DFT results

At the LDA (VWN) level, TiWTe4 [P-6m2] (on the lattice of NbWTe4) shows an average DOS within approximately ±0.2 eV of the Fermi level of 0.385 states/eV per atom. At the PET-OMAD-S (machine-learned potential) level, ordered Si0.5Ge0.5 [P63/mmc] shows a Hill-averaged shear modulus GH of 27.41 GPa, a Hill-averaged Young's modulus of 73.94 GPa, a total-energy difference E − E_P3m1 of 258.1 meV atom⁻¹, a VRH Poisson's ratio of 0.349, a polycrystalline longitudinal sound velocity of 4.982 km s⁻¹ and a shear sound speed (polycrystalline) of 2.401 km s⁻¹. According to DFT (LDA), CdCl2 [R-3m] has a V/N of 23.0 Å³ per atom. As measured, it has a volume of 24.94 Å³/atom (diffraction). At the DFT-PBEsol level, Cd4SeSTe2 [Pm] (-2.4% biaxial strain in the (001) plane) (remark: doubtful: the gap is so narrow that the bands may be crossed or inverted) shows a computed E_gap of 0.03 eV. At the DFT-PBEsol level, ordered Sc0.75In0.25N [Cmmm] shows a V/N of 11.5 Å³ per atom. At the DFT-r2SCAN level, Tl2LiFeF6 [P-3m1] (remark: doubtful) shows a directionally averaged hole effective mass (harmonic mean) of 6.914 mₑ. According to PET-OMat-S (machine-learned potential), ordered In0.2Ga0.8P [I-4m2] has a V/N of 21.9 Å³ per atom. At the DFT-PBE level, Cu2AgZn [Fm-3m] shows an average DOS within approximately ±0.2 eV of the Fermi level of 0.298 states/eV per atom, a ⟨vF⟩ of 12.18 10⁵ m/s, an elastic stiffness coefficient c11 of 109.5 GPa, an elastic stiffness coefficient c12 of 113.7 GPa and an elastic stiffness coefficient c44 of 56.48 GPa. According to DFT-r2SCAN, Pb5SnS4Se2 [P1] (remark: doubtful: it includes the strain energy of another functional's geometry) has a formation enthalpy of -0.64 eV atom⁻¹. At the DFT-PBE level, Li2PbIn [I4/mmm] shows a computed E_gap of 0.00 eV. At the PET-OMat-S (machine-learned potential) level, ZrNbCN [R3m] shows a formation enthalpy of -1.11 eV atom⁻¹. According to DFT-PBEsol, CaSi2 [Fm-3m] has a V/N of 23.0 Å³ per atom. In the lab, CaSi2 (P-3m1) shows a volume of 22.25 Å³/atom (diffraction). According to SevenNet-0 (machine-learned potential), Mg2Cd2Zn3O7 [R3m] has a lowest zone-centre optic mode frequency (negative when imaginary) of 31.51 1/cm. According to r2SCAN+rVV10, Mg4HfTiO8 [C2/m] (remark: doubtful) has a directionally averaged hole effective mass (harmonic mean) of 1.829 mₑ. At the DFT (LDA) level, CoSe [P63/mmc] (-1.2% uniaxial strain along [0001]) (remark: doubtful) shows a ⟨vF⟩ of 3.351 10⁵ m/s. According to AM05, B1 BaS (remark: without LO-TO splitting) has a highest optical phonon frequency at Γ of 151 1/cm. In the lab, it shows a highest zone-centre phonon of 150 cm⁻¹ (infrared reflection TO mode).